Within MACE-MPA-0 (machine-learned potential), NbTi2Ge3 in P-6m2, #187 is found to have a mean atomic volume of 16.4 Å³ per atom.

Hg5CdSe2Te4 in Cm, #8 was studied in optB88-vdW, where its mean atomic volume equals 35.2 Å³ per atom.

V2CO in P4/mmm was studied in r2SCAN (remark: not the ground state; doubtful), where its mean atomic volume equals 9.4 Å³ per atom.

Sn3RhIr2Mn3Ti3 in Imm2, #44 was studied in HSE06, where its mean atomic volume equals 14.7 Å³ per atom.

LiNi2AsP in Cmcm was studied in PET-OMat-S (machine-learned potential), where its mean atomic volume equals 14.3 Å³ per atom.

Ni2RuCa2 in Immm, #71 was studied in r2SCAN+rVV10, where its mean atomic volume equals 18.3 Å³ per atom.

Within GFN1-xTB (tight binding), Al6P5As in P-4m2, #115 (+0.8% uniaxial strain parallel to [001]) is found to have a mean atomic volume of 21.5 Å³ per atom.

Within HSE06, In3AlP3Sb in Pm, #6 (-2.4% uniaxial strain parallel to [100]) is found to have a mean atomic volume of 26.1 Å³ per atom.

Within BEEF-vdW, NbZr2 in I4/mmm, #139 is found to have a mean atomic volume of 21.3 Å³ per atom.

Experimentally, unstrained WO3 (P21/c) has a volume of 13.24 Å³/atom (diffraction). Within HSE06, monoclinic WO3 in P2_1/c, #14 (+3% uniaxial strain parallel to [010]) is found to have a mean atomic volume of 13.9 Å³ per atom.

Cu3NaSSe in P3m1, #156 was studied in LDA, where its mean atomic volume equals 19.9 Å³ per atom.

GaRhFeZr in F-43m, #216 (+1.5% (001) biaxial strain) was studied in BLYP, where its mean atomic volume equals 15.8 Å³ per atom.